* Hf₃TiCN₃ (Pm-3m, no. 221): WC density of states within about 0.2 eV of the Fermi level 0.363 states/eV per atom
* TiVGe (Ima2, no. 46): r²SCAN density of states within about 0.2 eV of the Fermi level 0.746 states/eV per atom, Drude plasma energy (mean over directions) 3.211 eV, resistivity times mean free path, ρλ (mean over directions) 14.60 10⁻¹⁶ Ω m²
* WSnS₂Se₂ (R3m, no. 160): r²SCAN+rVV10 density of states within about 0.2 eV of the Fermi level 0.147 states/eV per atom
* PdPt3Zn4 (P4/mmm): AM05 density of states within about 0.2 eV of the Fermi level 0.197 states/eV per atom
* Ir₂PtNi (I-4m2, no. 119): GGA-PBEsol density of states within about 0.2 eV of the Fermi level 1.151 states/eV per atom, mean Fermi velocity 3.449 10⁵ m/s
* CuRh₃Al₄ (Pmmm, no. 47): WC density of states within about 0.2 eV of the Fermi level 0.392 states/eV per atom
* CsNiH (Cmcm, no. 63), cell parameters taken from FrNiH: r²SCAN+rVV10 density of states within about 0.2 eV of the Fermi level 0.352 states/eV per atom
* V₂GaC MAX phase, under biaxial strain of -1.5% in the (0001) plane: MS-PBEl density of states within about 0.2 eV of the Fermi level 0.570 states/eV per atom, energy relative to the unstrained cell 5.359 meV/atom, mean in-plane stress, positive in tension -5.253 GPa
* BeHgPb₂As₄ (I-42m, no. 121): GGA-PBEsol density of states within about 0.2 eV of the Fermi level 0.131 states/eV per atom
* NbAu (P2₁/m, no. 11): optB88-vdW density of states within about 0.2 eV of the Fermi level 0.817 states/eV per atom, mean Fermi velocity 5.062 10⁵ m/s
* CrMn2Ru (Fm-3m), on the lattice of CrMn2Ni: AM05 (remark: doubtful: a control may not isolate what it is meant to, or may not be quite as described) density of states within about 0.2 eV of the Fermi level 0.786 states/eV per atom, mean Fermi velocity 2.085 10⁵ m/s, spin polarisation near the Fermi level 73.41 %, largest spin moment on one atom 2.913 μB
* MgNbZn₂ (Fm-3m, no. 225): HSE density of states within about 0.2 eV of the Fermi level 0.697 states/eV per atom, mean Fermi velocity 3.954 10⁵ m/s, elastic constant C11 88.19 GPa, elastic constant C12 106.8 GPa, elastic constant C44 56.34 GPa
* NbCu₂ (Immm, no. 71): LDA density of states within about 0.2 eV of the Fermi level 0.449 states/eV per atom, mean Fermi velocity 4.363 10⁵ m/s
* InCu₂Bi (Pm, no. 6), under 8 GPa pressure: AM05 density of states within about 0.2 eV of the Fermi level 0.330 states/eV per atom, mean Fermi velocity 10.48 10⁵ m/s
* Hf₂TiTe₆ (P-3m1, no. 164): rVV10 density of states within about 0.2 eV of the Fermi level 0.399 states/eV per atom, shear modulus (Hill average) 19.48 GPa, Young's modulus (Hill average) 48.21 GPa, elastic constant C11 72.13 GPa, elastic constant C12 16.14 GPa, elastic constant C13 15.68 GPa
* Ca₂PdNiZn (Imm2, no. 44), under 10 GPa pressure: HSE12 density of states within about 0.2 eV of the Fermi level 0.311 states/eV per atom
* full-Heusler ScCo₂Sn, under biaxial strain of -1.5% in the (001) plane: HSE density of states within about 0.2 eV of the Fermi level 0.501 states/eV per atom, spin polarisation near the Fermi level -57.25 %, largest spin moment on one atom 1.789 μB [experimental value: unstrained ScCo2Sn (Fm-3m): ordered moment 0.55 μB (for Co, magnetization at 5 K)]
* Hf₂TiN (Immm, no. 71): LDA density of states within about 0.2 eV of the Fermi level 0.649 states/eV per atom, mean Fermi velocity 3.216 10⁵ m/s
* MgGaAl (Imma): r²SCAN-L density of states within about 0.2 eV of the Fermi level 0.358 states/eV per atom
* LaFeGe₃ (I4mm, no. 107), under biaxial strain of -2.25% in the (001) plane, other dimensions fixed: GGA-PBEsol density of states within about 0.2 eV of the Fermi level 0.460 states/eV per atom, energy relative to the unstrained cell 15.56 meV/atom, mean in-plane stress, positive in tension -6.422 GPa
* Sc2GeTe (P63/mmc): vdW-DF3-opt2 density of states within about 0.2 eV of the Fermi level 0.214 states/eV per atom
* Al4N3Sb (P3m1), at 3 GPa: r²SCAN density of states within about 0.2 eV of the Fermi level 0.114 states/eV per atom
* CaIn3 (Pm-3m): PBEsol+D3(BJ) density of states within about 0.2 eV of the Fermi level 0.410 states/eV per atom
* Ni2CuAl (P4/mmm): LDA density of states within about 0.2 eV of the Fermi level 0.247 states/eV per atom, mean Fermi velocity 4.696 10⁵ m/s